Calculated properties

Q: What does DFT (PBE) give for orthorhombic La3Co2Ga5Sn4 (space group Immm)?
A: The lattice constant a is 4.353 Å, the lattice constant b is 11.01 Å and the lattice constant c is 12.87 Å.

Q: What does DFT (PBEsol) give for Cs2NaAlCl6 (space group Fm-3m)?
A: The electron effective mass is 0.42 electron masses.

Task: estimate the DFT (PBEsol) result for ZrSn3C4 (space group Pm) (at 3 GPa).
Answer: density of states within about 0.2 eV of the Fermi level 0.298 states/eV per atom

Q: What does MACE-MPA-0 (machine-learned potential) give for CuSc2Al3O8 (space group P1) (remark: doubtful)?
A: The lowest optical phonon at the zone centre (negative if imaginary) is 56.53 cm⁻¹.

Task: estimate the GFN1-xTB (tight binding) result for Ga4As3Sb (space group Amm2).
Answer: elastic Debye temperature 256.4 K

Q: What does HSE06@PBE give for monoclinic caesium hydrogen sulfate (-0.8% uniaxial strain along [100])?
A: The calculated band gap is 7.56 eV.

Task: estimate the SevenNet-l3i5 (machine-learned potential) result for cubic Ge7C (space group P-43m).
Answer: shear modulus (Hill average) 19.65 GPa, Young's modulus (Hill average) 53.29 GPa, elastic constant C11 81.91 GPa, elastic constant C12 51.74 GPa and elastic constant C44 23.44 GPa

Q: What does PBE+D3(BJ) give for monoclinic ZrCl4 (zirconium(IV) chloride) (space group P2/c)?
A: The volume is 27.6 Å³ per atom.
Experiment gives ZrCl4 (P2/c) a volume of 27.82 Å³/atom (diffraction).

Task: estimate the PET-OMAD-S (machine-learned potential) result for zinc-blende boron monophosphide (space group F-43m).
Answer: bulk modulus 160 GPa
In experiments on BP (F-43m), the bulk modulus is 172 GPa.

Q: What does DFT (PBE) give for hexagonal Mg3Au (space group P63/mmc) (-0.8% biaxial strain in the (0001) plane)?
A: The density of states within about 0.2 eV of the Fermi level is 0.302 states/eV per atom, the energy relative to the unstrained cell is 1.176 meV/atom and the mean in-plane stress, positive in tension is -1.159 GPa.

Task: estimate the DFT (PBE) result for rhombohedral ordered PbZr0.5Ti0.5O3 (space group R3m) (-0.5% biaxial strain in the (0001) plane).
Answer: volume 13.8 Å³ per atom

Task: estimate the MACE-MPA-0 (machine-learned potential) result for Cr2AlSbSe6 (space group R3) (remark: without LO-TO splitting).
Answer: highest zone-center phonon 258 cm⁻¹

Task: estimate the DFT (LDA) result for a two-dimensional crystal of ordered GaTe0.5Se0.5.
Answer: hole mass (harmonic mean over directions) 0.185 m_e

Task: estimate the DFT (PBEsol) result for tetragonal ordered Cs0.5K0.5NbO3 (space group P4/mmm).
Answer: lowest optical phonon at the zone centre (negative if imaginary) -277.2 cm⁻¹, mean electronic relative permittivity 7.123 and long-wavelength refractive index (mean over directions) 2.669

Q: What does DFT (PBEsol) give for tetragonal Ti2AgCu (space group P4mm) (-0.75% biaxial strain in the (001) plane) (remark: doubtful: it includes the strain energy of another functional's geometry)?
A: The energy relative to the unstrained cell is -1.781 meV/atom.

Q: What does rev-vdW-DF2 give for tetragonal MgSnO2 (space group P4mm)?
A: The electron effective mass is 0.63 electron masses.

Q: What does DFT (PBE) give for rhombohedral ordered LiTa0.5Nb0.5S3 (space group R3) (remark: doubtful: the cell is unstable against strain in DFT)?
A: The elastic constant C11 is 81.63 GPa, the elastic constant C12 is 33.62 GPa, the elastic constant C13 is 29.96 GPa, the elastic constant C33 is 84.03 GPa and the elastic constant C44 is -6.18 GPa.

Task: estimate the DFT (PBEsol) result for In4As3Sb (space group Cm) (+1.6% uniaxial strain along [100]).
Answer: lattice constant a 14.77 Å, lattice constant b 4.375 Å, lattice constant c 7.564 Å, density 5.570 g/cm³, mean distance to the nearest neighbour 2.665 Å and shortest distance from In to its first shell of neighbours 2.626 Å

Q: What does PET-MAD-S 1.6+D3(BJ) (machine-learned potential) give for monoclinic ZrPtSe4 (space group P2/c) (+0.5% biaxial strain in the (100) plane) (remark: without LO-TO splitting)?
A: The highest zone-center phonon is 243 cm⁻¹.

Task: estimate the MACE-MPA-0 (machine-learned potential) result for rhombohedral GaSbPAs (space group R3m).
Answer: formation energy -0.03 eV per atom

Q: What does DFT (PBEsol) give for KZnLuH6 (space group P3m1) (remark: without LO-TO splitting)?
A: The highest zone-center phonon is 1442 cm⁻¹.

Task: estimate the GFN1-xTB (tight binding) result for cubic ordered GaSb0.25P0.75 (space group P-43m).
Answer: volume 23.9 Å³ per atom

Task: estimate the DFT (PBE) result for LiMg (space group P4/mmm) (on the lattice of LiBi).
Answer: density of states within about 0.2 eV of the Fermi level 0.444 states/eV per atom, Drude plasma energy (mean over directions) 6.729 eV, Drude plasma energy (in the basal plane) 6.843 eV, Drude plasma energy (along c) 6.494 eV, resistivity times mean free path, ρλ (mean over directions) 10.81 10⁻¹⁶ Ω m² and resistivity times mean free path, ρλ (in the basal plane) 10.47 10⁻¹⁶ Ω m²

Task: estimate the PBE+D3(BJ) result for hexagonal MoSeTe (space group P-6m2).
Answer: lowest optical phonon at the zone centre (negative if imaginary) 31.36 cm⁻¹

Q: What does DFT (PBEsol) give for orthorhombic Ta3W2N5 (space group Amm2)?
A: The density of states within about 0.2 eV of the Fermi level is 0.353 states/eV per atom.

Task: estimate the DFT (PBE) result for Mn2PBr (space group P3m1) (remark: not the ground state).
Answer: magnetic moment 1.76 μB per atom

Q: What does DFT (PBE) give for orthorhombic ordered Co2Hf0.5Zr0.5Si2 (space group Cmmm) (+3% uniaxial strain along [010])?
A: The volume is 13.6 Å³ per atom.

Q: What does DFT (PBEsol) give for tetragonal Mn2GaAl2Ge (space group P4mm) (+1.6% biaxial strain in the (001) plane)?
A: The calculated band gap is 0.00 eV.

Task: estimate the DFT (LDA) result for trigonal ordered CuIn0.5Al0.5Se2 (space group P-3m1) (+0.75% uniaxial strain along [11-20]).
Answer: calculated band gap 0.53 eV

Q: What does DFT (PBEsol) give for orthorhombic Pd3P (space group Pnma)?
A: The calculated band gap is 0.00 eV.
In experiments on it, the band gap is 0 eV (Fe3C type, oP16, a metal, no gap).

Task: estimate the PBE0@PBE result for Ca6Bi3Br2Cl (space group P31m).
Answer: calculated smallest direct gap 2.250 eV

Q: What does rev-vdW-DF2 give for tetragonal CaSnCuO3 (space group P4mm)?
A: The density is 5.008 g/cm³, the mean distance to the nearest neighbour is 2.098 Å, the lattice constant a is 3.923 Å, the lattice constant c is 11.65 Å and the mean distance from the Cu site to its 4 nearest neighbours is 1.983 Å.